Simulation summary

AlReTcO$_6$ (aluminum rhenium technetium oxide) (P4$_2$nm, tetragonal) | r²SCAN | formation energy -2.1 eV/atom
Ti$_2$AlB$_6$ (titanium aluminum boride) (P6/mmm, hexagonal) | r²SCAN | formation energy -0.7 eV/atom
defect chalcopyrite magnesium gallium selenide | r²SCAN | formation energy -0.9 eV/atom
Ba4Fe4O11 (Amm2) | r²SCAN | formation energy -2.3 eV/atom
CsSmSe$_2$ (cesium samarium selenide) (R$\bar{3}$m, rhombohedral) | r²SCAN | formation energy -2.0 eV/atom
TmNi₄B₄ (P4₂/n) | PBE | formation energy -0.4 eV/atom
La$_3$NI$_3$ (P$\bar{3}$1m, trigonal) | r2SCAN+rVV10 | formation energy -1.5 eV/atom
Te$_{18}$Cl$_2$ (C2, monoclinic) | r2SCAN+D4 | formation energy 0.0 eV/atom
ThRu2 (Fd-3m) | r²SCAN | formation energy -0.3 eV/atom; vs observed: formation enthalpy = -86.69 kJ/mol (high-temperature direct synthesis calorimetry)
Ga$_6$P$_7$H$_3$ (P1, triclinic) | r²SCAN | formation energy -0.4 eV/atom
Cs$_2$Co$_2$O$_5$ (cesium cobalt oxide) (Aea2, orthorhombic) | r2SCAN+U | formation energy -1.2 eV/atom
PF3 (P213) | r2SCAN+D4 | formation energy -2.5 eV/atom
CaPt$_4$Be$_4$ intermetallic (P4$_2$/n, tetragonal) | r²SCAN | formation energy -0.7 eV/atom
Ba4Al5Te11I (I-4) | HSEsol | formation energy -1.2 eV/atom
Li$_3$Mg$_2$Zr$_2$B$_2$ (lithium magnesium zirconium boride) (P$\bar{6}$m2, hexagonal) | PBE | formation energy -0.3 eV/atom
Tl$_2$FeVS$_4$ (thallium iron vanadium sulfide) (P4$_2$22, tetragonal) | HSE06 | formation energy -0.8 eV/atom
Na4TiS4 (P42/nmc), no spin | r2SCAN+rVV10 | formation energy -1.4 eV/atom
LiAgBaF$_6$ (lithium silver barium fluoride) (I$\bar{4}$, tetragonal) | r2SCAN+rVV10 | formation energy -2.6 eV/atom
manganese difluoride (P$\bar{3}$m1, trigonal) | r2SCAN+U | formation energy -2.8 eV/atom; vs observed: MnF2 (P42/mnm): formation enthalpy = -190 kcal/mol (298 K)
dicobalt phosphide (P4/nmm, tetragonal) | r²SCAN | formation energy -0.4 eV/atom; vs observed: Co2P (Pnma): formation enthalpy = -196 kJ/mol (298 K)
Y$_3$GaGe (yttrium gallium germanide) (Pmc2$_1$, orthorhombic) | r²SCAN | formation energy -0.8 eV/atom
SrThF$_6$ (strontium thorium fluoride) (P$\bar{6}$, hexagonal) | PBE0 | formation energy -4.3 eV/atom
thallous iodide (P6$_3$/mmc, hexagonal) | r2SCAN+rVV10 | formation energy -0.6 eV/atom; vs observed: TlI (Cmcm): formation enthalpy = -29.7 kcal/mol (298 K)
Lu7AlC2 (Fm-3m) | r²SCAN | formation energy -0.3 eV/atom
YCuAl intermetallic (P$\bar{6}$2m, hexagonal) | PBE | formation energy -0.5 eV/atom
K$_2$MnS$_2$ (potassium manganese sulfide) (Ibam, orthorhombic) | r2SCAN+rVV10 | formation energy -1.4 eV/atom
GdTe$_2$O$_5$Cl (Cmcm, orthorhombic) | r2SCAN+rVV10 | formation energy -1.7 eV/atom
ScNiIr2B (P4/mbm) | r²SCAN | formation energy -0.7 eV/atom
Li$_2$Mn$_5$As$_4$ (lithium manganese arsenide) (I$\bar{4}$2m, tetragonal) | r2SCAN+rVV10 | formation energy -0.6 eV/atom
CrNi intermetallic (P4/mmm, tetragonal) | r²SCAN | formation energy 0.0 eV/atom
Li$_2$CoAlO$_4$ (lithium cobalt aluminum oxide) (P4$_1$22, tetragonal) | r2SCAN+U | formation energy -2.4 eV/atom
TeSe$_2$ (P2$_1$2$_1$2, orthorhombic) | r2SCAN+D3 | formation energy 0.0 eV/atom